NTi3 (space group No. 182) by GFN1-xTB (tight binding) → volume per atom 13.7 Å^3/atom
Hf2MoPt (space group No. 123) by PET-OMAD-S (machine-learned potential) → volume per atom 17.7 Å^3/atom
B2 TiPd (space group Pm-3m), at 7.5 GPa by r2SCAN-L → volume per atom 15.2 Å^3/atom [measured: TiPd (Pm-3m) at ambient pressure: volume 16.08 Å³/atom (diffraction)]
InMg5Pd (space group No. 123) by GAM → volume per atom 21.9 Å^3/atom